Calculated properties

We ran r²SCAN on cubic Nb2ReRh (Fm-3m) and found that its volume is 16.2 Å³ per atom. When Mg6CoGe2H6 (P-3m1) is calculated with r²SCAN, the volume is 12.8 Å³ per atom. When trigonal LaTiSbO6 (P312) is calculated with r²SCAN, the volume is 13.6 Å³ per atom. When tetragonal CsRbCl2 (P4/mmm) is calculated with r2SCAN+rVV10, the volume is 31.7 Å³ per atom. We ran r2SCAN+rVV10 on BaCdBiAs (I4/mmm) and found that its volume is 30.1 Å³ per atom. We ran r2SCAN+rVV10 on triclinic RbSO4F (P-1) and found that its volume is 14.7 Å³ per atom. We ran r²SCAN on monoclinic CaHgOBr2 (P2_1/m) and found that its volume is 25.4 Å³ per atom. We ran r2SCAN+rVV10 on orthorhombic SnBrF (Cmce) and found that its volume is 23.1 Å³ per atom. When monoclinic CdSiSe2S (C2/m) is calculated with r²SCAN, the volume is 26.5 Å³ per atom. When CoSeBr2 (Immm) is calculated with r2SCAN+rVV10, the volume is 22.7 Å³ per atom. When CsIn5Te8 (C2/m) is calculated with r2SCAN+rVV10, the volume is 34.8 Å³ per atom. We ran r2SCAN+rVV10 on trigonal In13N3 (P3m1) and found that its volume is 22.2 Å³ per atom. We ran r2SCAN+rVV10 on rhombohedral RbVCl3F3 (R3m) and found that its volume is 22.1 Å³ per atom. When C15 ScIr2 is calculated with r²SCAN, the volume is 16.6 Å³ per atom. Experimentally, it has a volume of 16.53 Å³/atom (diffraction). We ran HSE on cubic K3NbS4 (I-43m) and found that its volume is 29.8 Å³ per atom. We ran r2SCAN+rVV10 on rhombohedral LiZrS2 (R-3m) and found that its volume is 17.4 Å³ per atom.